[r²SCAN] BaAg2 in No. 191, (11-22) slab: workfunction = 2.64 eV
[r²SCAN] Lu2Ag2Sn in No. 127, (310) slab: workfunction = 3.87 eV
[r²SCAN] V in Pm-3n, (211) surface: workfunction = 4.08 eV; vs experimental value: V (Im-3m): work function = 4.3 eV
[r2SCAN+rVV10] YRh2 in No. 194, (11-20) slab: workfunction = 4.04 eV
[r²SCAN] Ta2VB4 in No. 71, (114) slab: workfunction = 4.01 eV
[r²SCAN] Mn2Ga2Si in No. 164, (02-21) slab: workfunction = 4.30 eV
[r2SCAN+rVV10] La3PbO in No. 221, (110) slab: workfunction = 2.84 eV
[r2SCAN+rVV10] Co2Ir in No. 63, (010) slab: workfunction = 4.96 eV
[r²SCAN] V6MnSi in No. 200, (321) slab: workfunction = 3.98 eV
[r²SCAN] Ca4OsN4 in No. 2, (01-1) slab: workfunction = 2.93 eV
[r²SCAN] MgZnSn in No. 186, (21-30) slab: workfunction = 4.04 eV
[r²SCAN] Ni in Fm-3m, (100) surface, no spin: workfunction = 5.05 eV; vs experimental value: work function = 5.3 eV ((100) face, clean metal, UV photoelectron spectroscopy)
[r2SCAN+rVV10] Ag4Zn3Al2 in No. 2, (212) slab: workfunction = 4.64 eV
[r2SCAN+rVV10] Ba2ZrO3 in No. 71, (100) slab: workfunction = 2.63 eV
[GGA-PBEsol] Zr4TaAl3 in No. 140, (411) slab: workfunction = 3.96 eV
[r²SCAN] rubidium manganate in No. 62, (101) slab: workfunction = 3.99 eV
[r²SCAN] SrCu4Sn2 in I4/mcm, (101) surface: workfunction = 3.86 eV
[r²SCAN] Tb2FeC4 in Ibam, (010) surface: workfunction = 2.31 eV
[r²SCAN] CsCl-type VFe, (110) slab, non-spin-polarized: workfunction = 4.49 eV
[r²SCAN] TaVW in No. 129, (210) slab: workfunction = 4.16 eV
[r²SCAN] Ru2FeSi in No. 225, (110) slab: workfunction = 4.66 eV
[r2SCAN+rVV10] Ti3AlC2 in P63/mmc, (10-10) surface: workfunction = 3.99 eV
[r2SCAN+rVV10] TiNb2C in Cmmm, (100) surface: workfunction = 4.44 eV
[r²SCAN] Y3Pt2Zn3 in No. 63, (041) slab: workfunction = 3.21 eV